First-principles data

We ran HSE06 on monoclinic calcium manganese iron nitride Ca4MnFeN4 (space group Cm, monoclinic) (remark: not the ground state) and found that its maximum atom-resolved spin moment is 2.676 Bohr magnetons.
We ran r2SCAN on hexagonal W-Au compound WAu3 (space group P63/mmc, hexagonal) (remark: without LO-TO splitting) and found that its top zone-centre optical mode is 168 cm⁻¹.
We ran HISS on orthorhombic Au-Sn compound AuSn (space group Pnma, orthorhombic) and found that its lowest ω_opt(Γ) (< 0 if imaginary) is 44.62 cm⁻¹.
When rhombohedral Cr-Mo-Mn compound Cr2MoMn (space group R-3m, rhombohedral) is calculated with MACE-MPA-0 (machine-learned potential), the Debye characteristic temperature from elastic data is 502.9 K.
When La2GaFeO6 (space group R-3) is calculated with PET-OMat-S (machine-learned potential) (remark: not the ground state), the polycrystalline shear modulus in the Voigt-Reuss-Hill approximation is 71.55 GPa, the aggregate Young's modulus Y (VRH) is 186.2 GPa, the second-order elastic constant C11 is 262.5 GPa, the second-order elastic constant C12 is 128.7 GPa, the second-order elastic constant C13 is 93.75 GPa and the second-order elastic constant C33 is 252.4 GPa.
We ran r2SCAN on BeZnTe2 (space group I-42d) and found that its electron effective mass is 0.35 m0.
We ran r2SCAN+rVV10 on sudovikovite (PtSe2) (with the lattice vectors of CrSe2) and found that its calculated VBM–CBM gap is 0.4 eV. In the lab, PtSe2 (1T, P-3m1) shows a band gap of 0.62 eV (film, bilayer, scanning tunneling spectroscopy).
We ran r2SCAN on monoclinic lutetium indium tin oxide Lu2InSn3O6 (space group C2/m, monoclinic) (remark: without LO-TO splitting) and found that its top zone-centre optical mode is 564 cm⁻¹.
We ran PBEsol on CuAu-ordered CuInS2 (space group P-4m2, tetragonal) and found that its volume per atom is 21 Å³/atom. In experiments on CuInS2 (I-42d), the volume is 21.22 Å³/atom (diffraction).
We ran MACE-MPA-0 (machine-learned potential) on tetragonal palladium tin germanide Pd5SnGe (space group P4/mmm, tetragonal) and found that its polycrystalline shear modulus in the Voigt-Reuss-Hill approximation is 47.79 GPa, its aggregate Young's modulus Y (VRH) is 128.2 GPa, its second-order elastic constant C11 is 181.7 GPa, its second-order elastic constant C12 is 111.7 GPa, its second-order elastic constant C13 is 111.0 GPa and its second-order elastic constant C33 is 177.8 GPa.
We ran PET-OMat-S (machine-learned potential) on trigonal In4Ga2Sb5As (space group P3m1, trigonal) and found that its polycrystalline shear modulus in the Voigt-Reuss-Hill approximation is 20.13 GPa, its aggregate Young's modulus Y (VRH) is 51.67 GPa, its second-order elastic constant C11 is 70.80 GPa, its second-order elastic constant C12 is 28.01 GPa, its second-order elastic constant C13 is 20.31 GPa and its second-order elastic constant C33 is 79.02 GPa.
When monoclinic bismuth gallium oxide BiGaO3 (space group Cm, monoclinic) (+2% (001) biaxial strain, out-of-plane dimension fixed) is calculated with r2SCAN, the elastic strain energy is 7.903 meV/atom and the average in-plane stress (σ_xx + σ_yy)/2 (tensile > 0) is 4.926 GPa.
We ran rVV10 on monoclinic zinc molybdenum sulfide ZnMoS4 (space group P2/c, monoclinic) and found that its volume per atom is 21 Å³/atom.
When cubic strontium palladium fluoride SrPdF6 (space group Fm-3m, cubic) is calculated with HSE06, the calculated minimum direct band gap is 4.616 eV.
We ran PBEsol on orthorhombic Sc3SbTe2 (space group Immm, orthorhombic) and found that its electronic DOS in a window of about ±0.2 eV centered on the Fermi energy is 0.598 states/eV per atom, its polycrystalline shear modulus in the Voigt-Reuss-Hill approximation is 35.86 GPa, its aggregate Young's modulus Y (VRH) is 91.90 GPa, its polycrystalline Poisson's ratio ν (Hill average) is 0.281, its polycrystalline P-wave velocity is 4.512 km s⁻¹ and its aggregate shear-wave velocity V_S is 2.489 km s⁻¹.
We ran MVS on rhombohedral chromium tin sulfide CrSnS2 (space group R-3m, rhombohedral) (remark: not the ground state) and found that its net magnetization is 0.8 μ_B/atom.